Rb2CaH4 (I4/mmm): calculated and measured properties

Lattice constant a: expt.: 4.498 Å (293 K, neutron powder diffraction) | calculated: PBEsol 4.438 Å; r2SCAN 4.484 Å; HSE06 4.497 Å
Volume: expt.: 21.43 Å³/atom (diffraction); 21.57 Å³/atom (diffraction) | calculated: WC 20.59 Å³/atom; r2SCAN 21.2 Å³/atom; PBEsol 20.52 Å³/atom; HSE06 21.39 Å³/atom; r2SCAN+rVV10 20.78 Å³/atom; SevenNet-0 (machine-learned potential) 21.5 Å³/atom; BEEF-vdW 22.21 Å³/atom; MACE-MPA-0+D3(BJ) (machine-learned potential) 20.37 Å³/atom; PBE 21.58 Å³/atom; PET-MAD-S 1.6 (machine-learned potential) 21.18 Å³/atom; rVV10 20.63 Å³/atom
Lattice constant c: expt.: 14.863 Å (diffraction); 14.829 Å (diffraction) | calculated: r2SCAN 14.78 Å; PBEsol 14.58 Å; HSE06 14.8 Å